Calculated properties

## Nb8Fe (#69)
r²SCAN results
volume per atom: 17.3 Å^3/atom

## TiMoB2 (#38)
r²SCAN results
volume per atom: 10.2 Å^3/atom

## AlVMoO7 (Pnma)
r2SCAN+U results
volume per atom: 14.0 Å^3/atom
measured: volume = 13.97 Å³/atom (293 K, diffraction)

## BiGaTeO6 (#163)
r²SCAN results
volume per atom: 12.8 Å^3/atom

## AgGaSnS4 (#82)
r²SCAN results
volume per atom: 24.3 Å^3/atom

## Sr2Sn (#62)
r2SCAN+rVV10 results
volume per atom: 37.6 Å^3/atom
measured: volume = 37.94 Å³/atom (diffraction)

## V3MoO6 (R3)
r²SCAN results
volume per atom: 10.3 Å^3/atom

## NaNbO3 (R3c)
r²SCAN results
volume per atom: 12.0 Å^3/atom
measured: volume = 11.93 Å³/atom (84 K, diffraction)

## Ca3PbSe4 (Pm-3m)
r2SCAN+rVV10 results
volume per atom: 26.7 Å^3/atom

## LiPdAl2 (Fm-3m)
r²SCAN results
volume per atom: 14.0 Å^3/atom
measured: volume = 13.81 Å³/atom (diffraction)

## PbSnO3 (R-3)
HSE06+D3 results
volume per atom: 16.1 Å^3/atom
measured: PbSnO3 (Fd-3m): volume = 15.39 Å³/atom (diffraction)

## AlGeO3 (#162)
HSE results
volume per atom: 11.6 Å^3/atom

## M'-lutetium orthotantalate (#13)
r²SCAN results
volume per atom: 11.9 Å^3/atom
measured: volume = 11.92 Å³/atom (diffraction)

## Ag3Mg2SbO6 (R-3c)
r²SCAN results
volume per atom: 12.9 Å^3/atom

## Ga4AlSb5 (#44)
r2SCAN+rVV10 results
volume per atom: 28.6 Å^3/atom

## MgHf4N5 (#12)
r²SCAN results
volume per atom: 11.3 Å^3/atom